Computed values

Q: What does DFT (PBEsol) give for rock-salt scandium monosulphide?
A: The DOS near EF (about ±0.2 eV) is 0.505 states/eV per atom, the ⟨vF⟩ is 7.534 10⁵ m/s, the ħω_p (directional average) is 6.810 eV and the ⟨ρλ⟩ (orientational average) is 8.401 10⁻¹⁶ Ω m².

Task: estimate the PET-OMAD-S (machine-learned potential) result for Hf3NbC4 [Pm-3m, #221].
Answer: GH 164.8 GPa, Hill-averaged Young's modulus 404.7 GPa, maximum phonon frequency at Γ (simulation cell) 580.8 1/cm, mixing energy relative to HfC and NbC in the Fm-3m structure -27.52 meV per atom, isotropic Poisson ratio (VRH) 0.228 and longitudinal wave velocity of the polycrystalline aggregate 6.292 km/s

Q: What does DFT (PBEsol) give for MoSi2-type OsAl2 (biaxially strained by -0.5% in the (110) plane)?
A: The compression modulus is 207 GPa.

Task: estimate the DFT (PBEsol) result for rhombohedral barium titanium oxide (at a pressure of 7.5 GPa) (remark: doubtful).
Answer: directionally averaged lattice thermal conductivity κL at room temperature 6.516 W m⁻¹ K⁻¹, phonon thermal conductivity perpendicular to the c-axis at room temperature 6.435 W m⁻¹ K⁻¹, c-axis lattice thermal conductivity at room temperature 6.678 W m⁻¹ K⁻¹ and lattice thermal conductivity (κxx + κyy + κzz)/3 at room temperature with one isotope per element 6.543 W m⁻¹ K⁻¹
Measurements on BaTiO3 (P4mm) at ambient pressure find a thermal conductivity of 4.8 W/(m K) (250 K), a thermal conductivity of 5.5 W/(m K) (in the basal plane, 300 K, steady state) and a thermal conductivity of 4 W/(m K) (along c, 300 K, steady state).